DFT results

tetragonal CeRh2B2C (I4/mmm)
functional: r2SCAN
largest local spin moment inside an integration sphere: 0.55 Bohr magnetons

monoclinic Fe2RhSe4 (C2/m)
functional: r2SCAN+rVV10
largest local spin moment inside an integration sphere: 2.98 Bohr magnetons

hexagonal CaCo3Rh3As4 (P-6m2)
functional: r2SCAN
largest local spin moment inside an integration sphere: 1.48 Bohr magnetons

rhombohedral Tl3Bi3US8 (R-3m)
functional: r2SCAN+rVV10
largest local spin moment inside an integration sphere: 1.92 Bohr magnetons

monoclinic CaMnGe2O6 (C2/c)
functional: r2SCAN+U
largest local spin moment inside an integration sphere: 4.21 Bohr magnetons
lab value: ordered moment = 4.1 μB (for Mn, 1.4 K)

TiFeGe2 (P4/nmm)
functional: r2SCAN
largest local spin moment inside an integration sphere: 2.83 Bohr magnetons

tetragonal VAlAsO (P4/nmm)
functional: r2SCAN
largest local spin moment inside an integration sphere: 0.83 Bohr magnetons

tetragonal Ti2Fe2IrPtAl2 (P-4m2)
functional: r2SCAN
largest local spin moment inside an integration sphere: 1.69 Bohr magnetons

orthorhombic ZrVCo (Imma)
functional: r2SCAN
largest local spin moment inside an integration sphere: 0.42 Bohr magnetons
avg. spin splitting (VBM − 1 eV to VBM): 0.044 eV
mean spin splitting ⟨ΔEs⟩ of the empty bands (lowest 1 eV): 0.052 eV
energy by which the best altermagnetic configuration is favored over the best non-altermagnetic one: -3.4 meV per magnetic atom

MgCr2O6 (C2/m)
functional: r2SCAN+U
largest local spin moment inside an integration sphere: 0.82 Bohr magnetons

monoclinic Nb2Mn3Pt4 (C2/m)
functional: r2SCAN
largest local spin moment inside an integration sphere: 3.77 Bohr magnetons

hexagonal Nb2Fe3Ga (P6_3/mmc)
functional: r2SCAN
largest local spin moment inside an integration sphere: 2.41 Bohr magnetons
energy by which the best altermagnetic configuration is favored over the best non-altermagnetic one: -255 meV per magnetic atom

triclinic Ra2Fe(HP2O7)(P2O7) (P1)
functional: r2SCAN+U
largest local spin moment inside an integration sphere: 4.07 Bohr magnetons

rhombohedral MnTiS3 (R-3)
functional: r2SCAN
largest local spin moment inside an integration sphere: 4.12 Bohr magnetons

monoclinic NbP4O12 (C2/c)
functional: r2SCAN
largest local spin moment inside an integration sphere: 0.48 Bohr magnetons
avg. spin splitting (VBM − 1 eV to VBM): 0.003 eV
mean spin splitting ⟨ΔEs⟩ of the empty bands (lowest 1 eV): 0.014 eV

NaCu3F7 (C2/c)
functional: r2SCAN+U
largest local spin moment inside an integration sphere: 0.80 Bohr magnetons
avg. spin splitting (VBM − 1 eV to VBM): 0.036 eV
mean spin splitting ⟨ΔEs⟩ of the empty bands (lowest 1 eV): 0.013 eV
energy by which the best altermagnetic configuration is favored over the best non-altermagnetic one: 2.4 meV per magnetic atom

trigonal Ba3Ag2PuO9 (P-3m1)
functional: r2SCAN
largest local spin moment inside an integration sphere: 1.25 Bohr magnetons

rhombohedral Cr2AlC (R-3m)
functional: r2SCAN
largest local spin moment inside an integration sphere: 1.75 Bohr magnetons

tetragonal Ce2Pt2In (P4/mbm)
functional: r2SCAN
largest local spin moment inside an integration sphere: 0.80 Bohr magnetons
energy by which the best altermagnetic configuration is favored over the best non-altermagnetic one: -7.6 meV per magnetic atom

cubic K2LiAgF6 (Fm-3m)
functional: r2SCAN
largest local spin moment inside an integration sphere: 0.95 Bohr magnetons

trigonal RbTlRhF6 (P312)
functional: r2SCAN
largest local spin moment inside an integration sphere: 0.37 Bohr magnetons

Tl3PbPu2Te6 (C2/m)
functional: r2SCAN+rVV10
largest local spin moment inside an integration sphere: 4.80 Bohr magnetons

orthorhombic Sr2YCu2NiO7 (Ima2)
functional: r2SCAN+U
largest local spin moment inside an integration sphere: 1.83 Bohr magnetons
avg. spin splitting (VBM − 1 eV to VBM): 0.020 eV
mean spin splitting ⟨ΔEs⟩ of the empty bands (lowest 1 eV): 0.002 eV
energy by which the best altermagnetic configuration is favored over the best non-altermagnetic one: 2.7 meV per magnetic atom

Mo4Cr5 (I4/mmm)
functional: r2SCAN
largest local spin moment inside an integration sphere: 2.67 Bohr magnetons